First-principles data

Calculations on TiSb₂ (space group I4/mcm) with DFT (r2SCAN) yield a net moment of 0.0 μB per atom. Calculations on chalcopyrite CuGaTe₂ (temperature: 300) with hybrid DFT (HSE06) yield a lattice thermal conductivity along c at 300 K by the Boltzmann equation in HSE06 of 10.25 W/(m K). Experiment gives it a thermal conductivity of 7.4 W/(m K) (300 K).